DFT results

SnGe5 in #11, under biaxial strain of +1.5% in the (001) plane by v2-sregTM => density of states within about 0.4 eV of the Fermi level 0.061 states/eV per atom
BiIrRbO6 in #149 by vdW-DF-C09 => density of states within about 0.2 eV of the Fermi level 0.682 states/eV per atom, spin polarisation near the Fermi level 35.95 %, largest spin moment on one atom 0.454 μB
CsAsH in #12 by DFT-HSE06 => computed smallest direct gap 1.508 eV, hole mass (harmonic mean over directions) 0.566 m_e
Si13C in #44, at a pressure of 10 GPa by DFT-r2SCAN => lattice constant a 3.621 Å, lattice constant b 25.68 Å, lattice constant c 5.128 Å, density 2.627 g/cm³, mean distance to the nearest neighbour 2.170 Å, shortest distance from Si to its first shell of neighbours 1.889 Å
Al4In2N3As3 in #156 by N12 => formation energy -0.11 eV per atom
Hf2TiW3C2 in P3m1, +2.25% biaxial strain in the (0001) plane by DFT-HSE06 => density of states within about 0.2 eV of the Fermi level 0.589 states/eV per atom
rubidium tellurate in #139 by DFT-PBEsol => computed smallest direct gap 1.898 eV
Nb8Sn3AuC4 in Imm2, at 6 GPa by DFT-HSE06 => computed band gap 0.00 eV
Sn4GeTe5 in #79 by DFT-r2SCAN => computed smallest direct gap 0.643 eV
CuCoTi2 in #139 by r2SCAN+rVV10 => formation energy -0.08 eV per atom
orthorhombic magnesium metasilicate perovskite by rigid-ion Morse (force field) => volume 8.7 Å³ per atom; vs experimental value: volume = 8.12 Å³/atom (diffraction)
AgNCO in #8 by revTPSS => hole mass (harmonic mean over directions) 1.583 m_e